Computed values

According to DFT (r2SCAN), pyrochlore lutetium pyrogermanate has a volume of 10.7 Å³ per atom. As measured, Lu2Ge2O7 (P41212) has a volume of 12.57 Å³/atom (diffraction).

According to DFT (r2SCAN), Ac₄OsBr₄ (C2/c, monoclinic) has a volume of 38.0 Å³ per atom.

According to DFT (r2SCAN), YPSe (P4/nmm, tetragonal) has a formation energy of -1.57 eV per atom.

At the r2SCAN+D4 level, GeNCl (Pmmn, orthorhombic) (remark: without LO-TO splitting) shows a highest zone-center phonon of 879 cm⁻¹.

According to DFT (r2SCAN), Ca₃Zr₂TiO₉ (P2₁/c, monoclinic) has a formation energy of -3.53 eV per atom.

At the r2SCAN+rVV10 level, NbS₂I₂ (P-1, triclinic) shows a volume of 28.8 Å³ per atom.

At the DFT (r2SCAN) level, Cu₃Mo₂O₉ (P-1, triclinic) (remark: the magnetic order is undecided) shows a magnetic moment of 0.07 μB per atom.

At the DFT (r2SCAN) level, Na3Mg2TaO6 (C2/m) shows a density of 5.00 g/cm³, an energy above competing phases of 7 meV/atom and a cohesive energy of 5.30 eV/atom.